Calculated properties

Task: estimate the DFT (PBEsol) result for lanthanum yttrium oxide (P3m1, trigonal) (remark: without LO-TO splitting).
Answer: highest-frequency Γ mode without LO–TO splitting 492 cm⁻¹

Task: estimate the DFT (PBEsol) result for CuRhCoMo (I-4m2, tetragonal) (remark: without LO-TO splitting).
Answer: highest-frequency Γ mode without LO–TO splitting 250 cm⁻¹

Q: What does DFT (PBEsol) give for CuMgO2 (P-4m2, tetragonal) (remark: without LO-TO splitting)?
A: The highest-frequency Γ mode without LO–TO splitting is 548 cm⁻¹.

Q: What does DFT (PBEsol) give for Cu2RuNi (I4/mmm, tetragonal) (remark: without LO-TO splitting)?
A: The highest-frequency Γ mode without LO–TO splitting is 273 cm⁻¹.

As measured, GeO2 (rutile, P42/mnm) at ambient pressure has a highest zone-centre phonon of 870 cm⁻¹ (single crystal, nonpolarized backscattering Raman).
Task: estimate the DFT (PBEsol) result for argutite (germania) (under an applied pressure of 4 GPa) (remark: without LO-TO splitting).
Answer: highest-frequency Γ mode without LO–TO splitting 839 cm⁻¹

Q: What does DFT-LDA give for half-Heusler MgPtSb (F-43m) (remark: without LO-TO splitting)?
A: The highest-frequency Γ mode without LO–TO splitting is 244 cm⁻¹.

Q: What does r2SCAN meta-GGA give for ZrLi (Pm-3m) (on the lattice of ZrRu) (remark: without LO-TO splitting)?
A: The highest-frequency Γ mode without LO–TO splitting is 434 cm⁻¹.

Q: What does DFT (PBEsol) give for CuIn2 (P-3m1, trigonal) (remark: without LO-TO splitting)?
A: The highest-frequency Γ mode without LO–TO splitting is 179 cm⁻¹.

Task: estimate the DFT (PBEsol) result for AgNO3 (R-3c) (remark: without LO-TO splitting).
Answer: highest-frequency Γ mode without LO–TO splitting 1307 cm⁻¹

Measurements on KMgF3 (Pm-3m) at ambient pressure find a highest zone-centre phonon of 456.7 cm⁻¹ (single crystal, infrared reflectivity at room temperature).
Q: What does DFT (PBEsol) give for perovskite potassium magnesium fluoride (under an applied pressure of 6 GPa) (remark: without LO-TO splitting)?
A: The highest-frequency Γ mode without LO–TO splitting is 550 cm⁻¹.

Q: What does DFT (PBEsol) give for PdSr2Se3 (Immm, orthorhombic) (remark: without LO-TO splitting)?
A: The highest-frequency Γ mode without LO–TO splitting is 269 cm⁻¹.

Task: estimate the PET-MAD-S 1.6 (machine-learned potential) result for NbHfC2 (P4/mmm, tetragonal) (remark: without LO-TO splitting).
Answer: highest-frequency Γ mode without LO–TO splitting 615 cm⁻¹

Q: What does PET-OMat-S (machine-learned potential) give for AgCuTi (P3m1) (remark: without LO-TO splitting)?
A: The highest-frequency Γ mode without LO–TO splitting is 237 cm⁻¹.

When CdS (F-43m) is measured, the highest zone-centre phonon is 246 cm⁻¹ (film, 4.1 nm, 100 K, in situ resonant Raman).
Q: What does DFT (PBEsol) give for zinc-blende CdS (F-43m) (+1.2% biaxial strain in the (001) plane) (remark: without LO-TO splitting)?
A: The highest-frequency Γ mode without LO–TO splitting is 234 cm⁻¹.

Task: estimate the r2SCAN meta-GGA result for WMoIrAg (Pmm2) (remark: without LO-TO splitting).
Answer: highest-frequency Γ mode without LO–TO splitting 237 cm⁻¹

Q: What does BLYP give for yttrium arsenide (Fm-3m, cubic) (in the YSb lattice) (remark: without LO-TO splitting)?
A: The highest-frequency Γ mode without LO–TO splitting is 75 cm⁻¹.

Task: estimate the DFT (PBEsol) result for Al5Mo3 (P4/mmm, tetragonal) (remark: without LO-TO splitting).
Answer: highest-frequency Γ mode without LO–TO splitting 369 cm⁻¹

In experiments on MgF2 (P42/mnm), the highest zone-centre phonon is 511.2 cm⁻¹ (rutile, single crystal, 300 K, Raman spectroscopy).
Q: What does PET-OMAD-S (machine-learned potential) give for sellaite (magnesium fluoride) (remark: without LO-TO splitting)?
A: The highest-frequency Γ mode without LO–TO splitting is 500 cm⁻¹.

Q: What does DFT (PBEsol) give for zinc-blende beryllium sulfide (under an applied pressure of 6 GPa) (remark: without LO-TO splitting)?
A: The highest-frequency Γ mode without LO–TO splitting is 624 cm⁻¹.

Task: estimate the DFT (PBEsol) result for In3As2Sb (I-4m2, tetragonal) (remark: without LO-TO splitting).
Answer: highest-frequency Γ mode without LO–TO splitting 203 cm⁻¹

Task: estimate the DFT-LDA result for CoNiSi2 (P4/mmm, tetragonal) (in the RuCoSi2 lattice) (remark: without LO-TO splitting).
Answer: highest-frequency Γ mode without LO–TO splitting 358 cm⁻¹

Experimentally, PbSe (rock-salt, Fm-3m) at ambient pressure has a zone-centre TO phonon of 5.5 meV.
Q: What does DFT (PBE) give for rock-salt PbSe (Fm-3m) (at 4 GPa) (remark: without LO-TO splitting)?
A: The highest-frequency Γ mode without LO–TO splitting is 66 cm⁻¹.

Task: estimate the DFT-LDA result for Al2PtLi (Fm-3m, cubic) (remark: without LO-TO splitting).
Answer: highest-frequency Γ mode without LO–TO splitting 432 cm⁻¹

Task: estimate the DFT (PBEsol) result for Cu5Ca (P6/mmm, hexagonal) (remark: without LO-TO splitting).
Answer: highest-frequency Γ mode without LO–TO splitting 269 cm⁻¹

Q: What does DFT (PBEsol) give for boron subphosphide (R-3m, rhombohedral) (under biaxial strain of +2.4% in the (0001) plane) (remark: without LO-TO splitting)?
A: The highest-frequency Γ mode without LO–TO splitting is 1023 cm⁻¹.

Task: estimate the r2SCAN meta-GGA result for β-cobalt aluminide (uniaxially strained by +0.75% along [110]) (remark: without LO-TO splitting).
Answer: highest-frequency Γ mode without LO–TO splitting 351 cm⁻¹

Q: What does PET-OMat-S (machine-learned potential) give for In2ScYN4 (I-4m2, tetragonal) (remark: without LO-TO splitting)?
A: The highest-frequency Γ mode without LO–TO splitting is 507 cm⁻¹.

Task: estimate the SevenNet-l3i5 (machine-learned potential) result for Nb2TaCN2 (P-6m2, hexagonal) (remark: without LO-TO splitting).
Answer: highest-frequency Γ mode without LO–TO splitting 659 cm⁻¹

Task: estimate the DFT (PBEsol) result for CaCu5-type Cu5Y (remark: without LO-TO splitting).
Answer: highest-frequency Γ mode without LO–TO splitting 282 cm⁻¹

Q: What does r2SCAN meta-GGA give for PbMg2N2 (P-3m1) (on the lattice of CaMg2N2) (remark: without LO-TO splitting)?
A: The highest-frequency Γ mode without LO–TO splitting is 537 cm⁻¹.

Q: What does PET-OMat-S (machine-learned potential) give for SnPtO2 (R-3m, rhombohedral) (remark: without LO-TO splitting)?
A: The highest-frequency Γ mode without LO–TO splitting is 477 cm⁻¹.

In the lab, HfSiO4 (I41/amd) shows a highest zone-centre phonon of 1018 cm⁻¹ (Raman spectroscopy).
Task: estimate the PET-OMAD-S (machine-learned potential) result for scheelite-type hafnium silicate (I41/a, tetragonal) (remark: without LO-TO splitting).
Answer: highest-frequency Γ mode without LO–TO splitting 876 cm⁻¹